DFT results

## Mn2GeAs (P-6m2)
DFT (r2SCAN) results
atomic volume: 16.7 Å3/atom

## cubic Cu2ZnMn3O8 (P4332)
HSE06+D3 results
atomic volume: 10.0 Å3/atom

## tetragonal Sr2MgIrO6 (I4/m)
hybrid DFT (HSE06) results
atomic volume: 12.2 Å3/atom

## trigonal NiTiF6 (P-31m)
r2SCAN+rVV10 results
atomic volume: 12.1 Å3/atom

## monoclinic Ca3TiOS4 (Cm)
DFT (r2SCAN) results
atomic volume: 20.6 Å3/atom

## monoclinic In2Ge3N4 (C2/m), non-spin-polarized
DFT (r2SCAN) results
atomic volume: 15.2 Å3/atom

## monoclinic FeTa2Te6 (C2/m)
r2SCAN+rVV10 results
atomic volume: 26.0 Å3/atom

## orthorhombic CeMnFeB6 (Imm2)
DFT (r2SCAN) results
atomic volume: 9.2 Å3/atom

## hexagonal Mn3Pt (P63/mmc)
DFT (r2SCAN) results
atomic volume: 14.6 Å3/atom
experiment: Mn3Pt (Pm-3m): volume = 14.08 Å³/atom (diffraction)

## monoclinic Zn4InP5 (Pm), non-spin-polarized
r2SCAN+rVV10 results
atomic volume: 19.8 Å3/atom

## LiIn4As3 (R-3m)
r2SCAN+rVV10 results
atomic volume: 26.3 Å3/atom

## tetragonal AgCu2AsS4 (I-4)
DFT (r2SCAN) results
atomic volume: 19.5 Å3/atom

## TlBiO4 (Fdd2)
DFT (r2SCAN) results
atomic volume: 14.2 Å3/atom

## orthorhombic YNiCoO4 (Pnma)
r2SCAN+U results
atomic volume: 10.5 Å3/atom

## RuO3 (P21212)
r2SCAN+rVV10 results
atomic volume: 12.1 Å3/atom

## orthorhombic BiVO4 (Ama2)
r2SCANh results
atomic volume: 17.8 Å3/atom
experiment: BiVO4 (Pbcn): volume = 13.44 Å³/atom (diffraction)